| Crystal | Symmetry | System | Method | Magnetic moment [μB per atom] | experiment |
|---|---|---|---|---|---|
| CoCsAs3O9 | P1 | - | PBE+U | 0.21 | - |
| CuPdCo | P-3m1 | under biaxial strain of +1.5% in the (0001) plane | WC | 0.65 | - |
| LiBa2Fe3O6 | Fmmm | - | PBE+U | 0.00 | - |
| WVSe4 | P-6m2 | at the lattice parameters of TaWSe4 | PBE+D3(BJ) | 0.15 | - |
| MnCo2Fe3 | P-3m1 | under biaxial strain of +1% in the (10-10) plane | AM05 | 2.12 | - |
| TiEuO3 | Pm-3m | at a pressure of 12 GPa | PBEsol | 1.36 | TiEuO3 (perovskite, slightly tetragonal at low temperature, I4/mcm) at ambient pressure: saturation moment per atom 1.346 μB (powder, SQUID magnetometry) |
| Ga3Ti2Hf3 | P63/mcm | under biaxial strain of +1.6% in the (0001) plane | BLYP | 0.00 | - |
| ReCu2Br6 | - | 2D slab | HSE06 | 0.33 | - |